compound & space group & system & theory & formation enthalpy [eV atom⁻¹] & observed \\
\hline
half-Heusler LiAlSn & - & - & r2SCAN meta-GGA & -0.23 & - \\
CaY4Si3O13 & P-6 & - & r2SCAN meta-GGA & -3.57 & - \\
LaNi₃B₂ (lanthanum nickel boride) & P6/mmm, #191 & - & r2SCAN meta-GGA & -0.31 & - \\
Cs₂SnAs₂O₆ & P3̄m1, #164 & - & r2SCAN+rVV10 & -1.74 & - \\
K2HfTe3 & Cmc21 & - & DFT (PBE) & -0.98 & - \\
MnPdO₄ (manganese palladium oxide) & P2₁/c, #14 & - & r2SCAN+U+rVV10 & -1.17 & - \\
Cr₃V₃O₁₀ (chromium vanadium oxide) & P1̄, #2 & - & r2SCAN+U & -2.42 & - \\
AgCrF₃ (silver chromium fluoride) & C2/c, #15 & - & r2SCAN+U & -2.08 & - \\
La3CI5 & P-1 & - & r2SCAN+rVV10 & -1.53 & - \\
V-Co-Pt compound VCo₂Pt₂ & I4/mmm, #139 & - & r2SCAN meta-GGA & -0.29 & - \\
Ba₂SrNb₂O₈ (barium strontium niobium oxide) & P2₁/c, #14 & - & r2SCAN meta-GGA & -3.14 & - \\
BaSF & C2/m, #12 & - & DFT (PBE) & -2.66 & - \\
CsBCl₄ & Pnma, #62 & - & r2SCAN+rVV10 & -1.65 & CsBCl4 (phase not stated): formation enthalpy = -225 kcal/mol \\
Gd-Mg-Cu-Au compound GdMgCuAu & F4̄3m, #216 & - & DFT (PBE) & -0.47 & - \\
Dy5Tl4 & P63/mcm & - & DFT (PBE) & -0.34 & - \\
double perovskite Ca₂MnReO₆ & P2₁/c, #14 & - & r2SCAN meta-GGA & -2.51 & - \\
MnTe2 & R-3m & - & r2SCAN+rVV10 & -0.36 & MnTe2 (Pa-3): formation enthalpy = -125 kJ/mol (at 298 K, from electromotive forces at 300–450 K) \\
Ru(CN)2 & P42/mnm & - & r2SCAN meta-GGA & 0.39 & - \\
Mg₂NCl & R3̄m, #166 & - & r2SCAN meta-GGA & -1.27 & - \\
U-Re-Os compound U₂ReOs₂ & Cmcm, #63 & no spin & r2SCAN meta-GGA & -0.08 & - \\
Ca₂Zr₃O₈ (calcium zirconium oxide) & Pm, #6 & no spin & r2SCAN meta-GGA & -3.59 & - \\
Fe-Ir-Al compound Fe₃Ir₄Al & Im3̄m, #229 & - & r2SCAN meta-GGA & -0.42 & - \\
Hg₂MnPt₃Se₆ (mercury manganese platinum selenide) & P3̄m1, #164 & - & r2SCAN meta-GGA & -0.49 & - \\
SrCa₃Mn₂O₈ (strontium calcium manganese oxide) & P4mm, #99 & - & r2SCAN+U & -2.76 & - \\
Ba₂MgF₆ (barium magnesium fluoride) & P6₃mc, #186 & - & r2SCAN meta-GGA & -4.05 & - \\
Ba₂YBSe₅ & P1̄, #2 & - & r2SCAN+rVV10 & -1.74 & - \\
GaCrWO₆ (gallium chromium tungsten oxide) & Cmmm, #65 & - & r2SCAN+U & -2.23 & - \\
CsCl-type RhIn & - & - & DFT (PBE) & -0.39 & - \\
Ni₇O₈ (nickel oxide) & P1̄, #2 & - & r2SCAN+U & -1.12 & - \\
CaC2-type LuC₂ & I4/mmm, #139 & - & r2SCAN meta-GGA & -0.31 & formation enthalpy = -117 kJ/mol (298 K) \\
K₂PdPt₃O₆ (potassium palladium platinum oxide) & R3̄m, #166 & - & r2SCAN+rVV10 & -0.86 & - \\
dyscrasite (Ag₃Sb) & Pmm2, #25 & - & DFT (PBE) & 0.08 & formation enthalpy = -0.5199 kJ/mol (powder, EMF) \\